Computed values

MgCoCr4O8 (F-43m, No. 216) was studied in r2SCAN+U, where its calculated bandgap equals 3.02 eV. Within r2SCAN meta-GGA, Ti2Pd3Cu4 (C2/m, No. 12) is found to have a calculated bandgap of 0.00 eV. Within r2SCAN+rVV10, FrTl4Cl5 (Immm) is found to have a calculated bandgap of 3.03 eV. Cs2H4TeO6 (C2/c) was studied in HSE06 hybrid DFT, where its calculated bandgap equals 4.79 eV. Within r2SCAN+rVV10, YOAt (P4/nmm) is found to have a calculated bandgap of 3.13 eV. Within HSE06 hybrid DFT, BaMnF4 (barium manganese tetrafluoride) (Cmc21, No. 36) is found to have a calculated bandgap of 5.26 eV. Within HSE06 hybrid DFT, C8H18Br4Si2 (P-1, No. 2) is found to have a calculated bandgap of 4.97 eV. Within HSE06 hybrid DFT, C30H34Co2N4O8 (P-1, No. 2) is found to have a calculated bandgap of 3.72 eV. Within HSE06 hybrid DFT, CaCoF5 (P21/c) is found to have a calculated bandgap of 4.20 eV. Hf2Mn5AlB2 (P4/mbm, No. 127) was studied in r2SCAN meta-GGA, where its calculated bandgap equals 0.00 eV. Within HSE06 hybrid DFT, BaCaEuSb2 (Cmc21) is found to have a calculated bandgap of 0.37 eV. CoRhTe6 (R-3, No. 148) was studied in HSE06 hybrid DFT, where its calculated bandgap equals 0.00 eV. orthorhombic Sr2Si (Pnma) was studied in HSE06 hybrid DFT, where its calculated bandgap equals 0.81 eV. NaBaY(BO3)2 (R-3) was studied in HSE06 hybrid DFT, where its calculated bandgap equals 5.63 eV. La2AgAuGe2 (P3m1, No. 156) was studied in HSE06 hybrid DFT, where its calculated bandgap equals 0.00 eV. Sr8Mn2FeN8 (C2/m, No. 12) was studied in HSE06 hybrid DFT, where its calculated bandgap equals 0.00 eV. Within r2SCAN+rVV10, TlYCdCl6 (P-31c, No. 163) is found to have a calculated bandgap of 4.00 eV. Within HSE06 hybrid DFT, hexagonal barium titanium selenide is found to have a calculated bandgap of 0.00 eV. Experiment gives it a band gap of 0.2 eV (polarised FTIR transmission). Ba2Ag2S3 (C2/m) was studied in HSE06 hybrid DFT, where its calculated bandgap equals 2.15 eV. Within HSE06 hybrid DFT, Rb2MgMnCl6 (R-3m, No. 166) is found to have a calculated bandgap of 5.30 eV. moganite (silicon dioxide) (C2/c, No. 15) was studied in HSE06 hybrid DFT, where its calculated bandgap equals 7.77 eV. In experiments on SiO2 (α-quartz, P3121), the band gap is 8.9 eV. DyCd2SbO6 (R3, No. 146) was studied in HSE06 hybrid DFT (remark: 4f levels left out), where its calculated bandgap equals 3.46 eV. Within HSE06 hybrid DFT, CsPbTbCl6 (P312, No. 149) (remark: 4f levels left out) is found to have a calculated bandgap of 5.59 eV. Within HSE06 hybrid DFT, NiCo5Se8 (F-43m, No. 216) is found to have a calculated bandgap of 0.00 eV. C10H16Cl4N6Pd (P-1, No. 2) was studied in HSE06 hybrid DFT, where its calculated bandgap equals 2.38 eV. Within r2SCAN meta-GGA, Cu2Zn3(AsO4)4 (P1, No. 1) is found to have a calculated bandgap of 0.89 eV. Li2Cr2O7·2H2O (Cc, No. 9) was studied in r2SCAN meta-GGA, where its calculated bandgap equals 3.06 eV. Within HSE06 hybrid DFT, Ca3LaSb3 (P213, No. 198) is found to have a calculated bandgap of 1.22 eV. Within GW (G0W0@r2SCAN), Na3SmBr6 (R-3, No. 148) (remark: 4f levels left out) is found to have a calculated bandgap of 7.47 eV. La2ZrO5 (Pnma, No. 62) was studied in HSE06 hybrid DFT, where its calculated bandgap equals 5.21 eV. Within r2SCAN meta-GGA, Zr3Co8Ir (R3m, No. 160) is found to have a calculated bandgap of 0.00 eV. Within HSE06 hybrid DFT, CsCaHF2 (P4/mmm) is found to have a calculated bandgap of 5.60 eV.